How well do first-principles methods describe theta-Al2O3?

### Band gap
| source | value | notes |
|---|---|---|
| expt. | 7.4 eV | θ |
| PBE0 | 7.02 eV | calculated |
| DFT-PBEsol | 4.54 eV | calculated |
| CAM-B3LYP | 10.02 eV | calculated |
| an optimally tuned hybrid | 8.41 eV | calculated |
| RPBE+D3 | 4.41 eV | calculated |
| PBEsol+D3(BJ) | 4.38 eV | calculated |
| GW (G0W0@PBEsol) | 7.02 eV | calculated |
| GW (G0W0@PBE) | 7.21 eV | calculated |
| DFT-HSE06 | 6.57 eV | calculated |
| GW (G0W0@r²SCAN) | 8.07 eV | calculated |
| DD-r²SCANH | 8.45 eV | calculated |
| revTPSS | 4.75 eV | calculated |
| mBJ | 6.52 eV | calculated |
| DFT-r2SCAN | 5.55 eV | calculated |

### Volume
| source | value | notes |
|---|---|---|
| expt. | 9.37 Å³/atom | diffraction |
| BEEF-vdW | 9.684 Å³/atom | calculated |
| DFT (LDA) | 9.218 Å³/atom | calculated |
| DFT-HSE06 | 9.34 Å³/atom | calculated |
| PET-OMAD-S+D3(BJ) (machine-learned potential) | 9.279 Å³/atom | calculated |
| DFT-PBE | 9.651 Å³/atom | calculated |
| r²SCAN+U | 9.36 Å³/atom | calculated |
| DFT-PBEsol | 9.431 Å³/atom | calculated |
| SevenNet-0+D3(BJ) (machine-learned potential) | 9.454 Å³/atom | calculated |
| DFT-r2SCAN | 9.363 Å³/atom | calculated |
| PET-OMAD-S (machine-learned potential) | 9.435 Å³/atom | calculated |
| SevenNet-l3i5 (machine-learned potential) | 9.645 Å³/atom | calculated |
| SevenNet-0 (machine-learned potential) | 9.645 Å³/atom | calculated |
| r²SCAN+rVV10 | 9.31 Å³/atom | calculated |
| MS-B86bl | 9.594 Å³/atom | calculated |

### Density
| source | value | notes |
|---|---|---|
| expt. | 3.69 g/cm³ | θ |
| expt. | 3.56 g/cm³ | θ, 293 K |
| expt. | 3600 kg/m³, or 3.6 g/cm³ | θ, approximate value |
| r²SCAN0 | 3.69 g/cm³ | calculated |
| DFT-r2SCAN | 3.62 g/cm³ | calculated |
| DFT-HSE06 | 3.62 g/cm³ | calculated |
| DFT (LDA) | 3.673 g/cm³ | calculated |
| DFT-PBEsol | 3.591 g/cm³ | calculated |
| r²SCAN+rVV10 | 3.64 g/cm³ | calculated |
| DFT-PBE | 3.509 g/cm³ | calculated |
| r²SCAN+U | 3.62 g/cm³ | calculated |